Simulation summary

Q: What does PBEsol give for Ti2Al5Ag in Amm2?
A: The Poisson's ratio (Hill average) is 0.267, the longitudinal speed of sound in a polycrystal is 6.631 km/s, the transverse speed of sound in a polycrystal is 3.738 km/s and the elastic Debye temperature is 495.1 K.

Task: estimate the r2SCAN result for iron monosilicide (FeSi) in Pm-3m.
Answer: Poisson's ratio (Hill average) 0.292, longitudinal speed of sound in a polycrystal 8.037 km/s, transverse speed of sound in a polycrystal 4.359 km/s and elastic Debye temperature 668.5 K
Experiment gives FeSi (P213) a Debye temperature of 680 K (single crystal, from elastic constants, from measured low-temperature elastic constants).

Q: What does HSE12 give for Ti3InB in Pm-3m?
A: The Poisson's ratio (Hill average) is 0.189, the longitudinal speed of sound in a polycrystal is 7.255 km/s, the transverse speed of sound in a polycrystal is 4.494 km/s and the elastic Debye temperature is 588.1 K.

Task: estimate the PBEsol result for CsVP2 in Fd-3m.
Answer: Poisson's ratio (Hill average) 0.469

Task: estimate the PBEsol result for NaAg3HfSe4 in P-43m (remark: doubtful: two programs disagree under PBEsol).
Answer: Poisson's ratio (Hill average) 0.369, transverse speed of sound in a polycrystal 1.331 km/s and elastic Debye temperature 149.3 K

Q: What does BEEF-vdW give for La4O in Pm-3m?
A: The Poisson's ratio (Hill average) is 0.274, the longitudinal speed of sound in a polycrystal is 3.464 km/s, the transverse speed of sound in a polycrystal is 1.933 km/s and the elastic Debye temperature is 209.1 K.

Q: What does HSE06 give for VNi5 in F-43m?
A: The Poisson's ratio (Hill average) is 0.300, the longitudinal speed of sound in a polycrystal is 6.468 km/s, the transverse speed of sound in a polycrystal is 3.459 km/s and the elastic Debye temperature is 517.4 K.

Task: estimate the PBEsol result for HfIrPtNi in Pmmm.
Answer: Poisson's ratio (Hill average) 0.287, longitudinal speed of sound in a polycrystal 4.849 km/s, transverse speed of sound in a polycrystal 2.649 km/s and elastic Debye temperature 360.2 K

Q: What does PBEsol give for HfZrNi4 in F-43m?
A: The Poisson's ratio (Hill average) is 0.301, the longitudinal speed of sound in a polycrystal is 5.445 km/s, the transverse speed of sound in a polycrystal is 2.905 km/s and the elastic Debye temperature is 406.6 K.

Task: estimate the PBEsol result for MgInGa4Se8 in F-43m.
Answer: Poisson's ratio (Hill average) 0.402

Task: estimate the PBEsol result for LiBeZrAu in F-43m.
Answer: Poisson's ratio (Hill average) 0.324, longitudinal speed of sound in a polycrystal 4.667 km/s, transverse speed of sound in a polycrystal 2.383 km/s and elastic Debye temperature 322.5 K

Task: estimate the PBEsol result for CoNiB2 in Amm2.
Answer: Poisson's ratio (Hill average) 0.301, longitudinal speed of sound in a polycrystal 8.074 km/s, transverse speed of sound in a polycrystal 4.308 km/s and elastic Debye temperature 725.5 K

Q: What does PBEsol give for FeMoAl in P-3m1 (remark: not the ground state)?
A: The Poisson's ratio (Hill average) is 0.346, the longitudinal speed of sound in a polycrystal is 6.218 km/s, the transverse speed of sound in a polycrystal is 3.013 km/s and the elastic Debye temperature is 424.7 K.

Q: What does HSE06 give for AuSnBi in F-43m?
A: The Poisson's ratio (Hill average) is 0.460.

Task: estimate the PBEsol result for TaRhNi4 in F-43m.
Answer: Poisson's ratio (Hill average) 0.295, longitudinal speed of sound in a polycrystal 5.941 km/s, transverse speed of sound in a polycrystal 3.202 km/s and elastic Debye temperature 467.4 K

Q: What does PBEsol give for tetragonal PbTiO3 in P4mm (remark: doubtful: two programs disagree under PBEsol)?
A: The Poisson's ratio (Hill average) is 0.259 and the longitudinal speed of sound in a polycrystal is 4.245 km/s.
When it is measured, the Poisson's ratio is 0.2 (perovskite, ceramic, approximate).